First-principles data

PET-OMat-S (machine-learned potential) gives monoclinic Y3Sc2GaN6 in P2/m, #10 a formation energy of -1.44 eV per atom. PET-OMat-S (machine-learned potential) gives orthorhombic InLi3Se2 in Cmme, #67 a formation energy of -0.71 eV per atom. MACE-MPA-0 (machine-learned potential) predicts that rutile GeO2 (initial structure: rutile) (remark: doubtful: it includes the strain energy of another functional's geometry) has a formation energy of -1.78 eV per atom. In experiments on it, the formation enthalpy is -580.1 kJ/mol, or -2.004 eV/atom (298.15 K). PBE predicts that tetragonal PdFePt3Ni3 in P-4m2, #115 has a formation energy of -0.12 eV per atom.